Cd3PFI2 (Pm) | HSE06 hybrid DFT | computed E_g^dir: 1.574 eV | harmonic average of the effective mass of holes over crystal directions: 0.387 m_0
La2Br4ICl (Amm2), +1.2% shear strain between [010] and [100] | M05 | computed energy gap: 4.35 eV
barium dioxide (BaO2) (No. 225) | DFT-LDA | volume per atom: 17.7 Å³/atom [observed: BaO2 (I4/mmm): volume 16.33 Å³/atom (diffraction)]
LaBiO2Se (P21/m), +3% uniaxial strain along [001] | HSE06 hybrid DFT | computed E_g^dir: 3.302 eV
Cd2SeS (No. 115) | vdW-DF2 | CdS–CdSe mixing energy (F-43m endmembers as reference): 6.526 meV per atom
4H-germanium, started as P63/mmc | r2SCAN-L | volume per atom: 23.4 Å³/atom [observed: Ge (Fd-3m): volume 22.64 Å³/atom (298 K, diffraction)]
RuIn3 (No. 136), -2.4% biaxial strain in the (110) plane | r2SCAN meta-GGA | strain perpendicular to the (110) plane: 1.762 %
In5P2As2Sb (No. 44) | r2SCAN meta-GGA | bulk modulus B: 58 GPa
SrScIr4 (No. 216) | HISS | computed energy gap: 0.00 eV
2-MnP4 (P-1), +1% biaxial strain in the (010) plane | DFT-LDA | volume per atom: 14.2 Å³/atom [observed: unstrained MnP4 (P-1): volume 14.61 Å³/atom (diffraction)]
Li2Al2SeS3 (C2) | HISS | m_e*: 0.40 m_0
La2RuAgC (No. 123) | PBEsol+SOC (remark: doubtful: it includes the strain energy of another functional's geometry) | ΔH_f: -0.22 eV per atom
NaSnIrH6 (P3m1), on the lattice of NaPbIrH6 | DSH+SOC | computed E_g^dir: 3.139 eV
Rb2SrIn (No. 123), on the lattice of Ba2SrIn | HSE06 hybrid DFT (remark: doubtful) | density of states within about 0.2 eV of the Fermi energy: 1.193 states/eV per atom | mean Fermi velocity ⟨v_F⟩: 2.314 10⁵ m/s
BrCl (Cmcm), +0.5% biaxial strain in the (100) plane | rVV10 (remark: doubtful: it relaxed to a cell whose proportions differ from the given one's by over 8%) | computed energy gap: 1.50 eV
Zr2S2SeTe (No. 156), +1.5% biaxial strain in the (0001) plane, other dimensions held | rVV10 | density of states within about 0.2 eV of the Fermi energy: 0.285 states/eV per atom | strain energy per atom: 3.988 meV per atom | direction-averaged in-plane stress σ_ip (positive for tension): 1.589 GPa
Zr4Ta4ZnAu3 (No. 107) | r2SCAN meta-GGA | volumetric mass density: 12.72 g/cm^3 | mean nearest-neighbor separation: 2.846 angstrom | cell parameter a: 4.874 angstrom | unit-cell parameter c: 19.18 angstrom | mean Zn-site bond distance (CN = 14): 3.083 angstrom
Ga5AlP4Sb2 (No. 25), -1.5% biaxial strain in the (001) plane | DFT (PBEsol) | lowest zone-center optical phonon frequency (negative if imaginary): 45.85 cm^-1
MgWRh2 (P4/mmm), +4.5% biaxial strain in the (100) plane, other dimensions held | PET-OMAD-S (machine-learned potential) (remark: without LO-TO splitting) | highest-frequency Γ mode without LO–TO splitting: 218 cm^-1
Na2AuPO4 (I-42m), on the lattice of Na2AgPO4 | DFT (PBEsol) | lowest zone-center optical phonon frequency (negative if imaginary): -89.38 cm^-1
AuZn2AlTe4 (No. 121), on the lattice of AgZn2AlTe4 | r2SCAN meta-GGA | computed energy gap: 1.16 eV
LiZrRuBi (No. 216) | PET-OMAD-S (machine-learned potential) | volume per atom: 17.2 Å³/atom
MgAu3In2 (No. 164) | DFT (PBEsol) (remark: doubtful: it relaxed to a cell whose proportions differ from the given one's by over 8%) | ρλ product along [001]: 10.31 10⁻¹⁶ Ω m²
Cu4TaNb3O12 (No. 5) | r2SCAN+D3(BJ) (remark: doubtful) | m_e*: 2.72 m_0
4H-zinc(II) sulfide, +1.2% biaxial strain in the (0001) plane | HSE06 hybrid DFT | computed E_g^dir: 3.413 eV [observed: unstrained ZnS (4H, P63mc): band gap 3.85 eV]
ReMoB2 (No. 38), on the lattice of ReCrB2 | DFT-LDA | density of states within about 0.2 eV of the Fermi energy: 0.392 states/eV per atom | mean Fermi velocity ⟨v_F⟩: 6.823 10⁵ m/s
Rb2Ag2SeTe (No. 187) | AM05 (remark: without LO-TO splitting) | highest-frequency Γ mode without LO–TO splitting: 165 cm^-1
HfNi2Si2 (I4/mmm) | HSE06 hybrid DFT | volume per atom: 13.3 Å³/atom
Y6Cu2AlIn3 (I4mm) | DFT (PBEsol) (remark: without LO-TO splitting) | highest-frequency Γ mode without LO–TO splitting: 234 cm^-1
C3Ge2Si (No. 156) | HISS | computed energy gap: 2.72 eV
TiNbP2 (No. 160) | DFT (PBEsol) | lowest zone-center optical phonon frequency (negative if imaginary): 213.3 cm^-1 | phonon-limited basal-plane resistivity at 300 K: 35.09 uOhm cm | phonon-limited resistivity along the c axis at 300 K: 27.39 uOhm cm | EPC constant λ: 0.478 | mean free path l_e of conduction electrons at 300 K: 4.306 nm
Na3Cu2AuC6 (No. 12) | DFT (PBEsol) | bulk modulus B: 47 GPa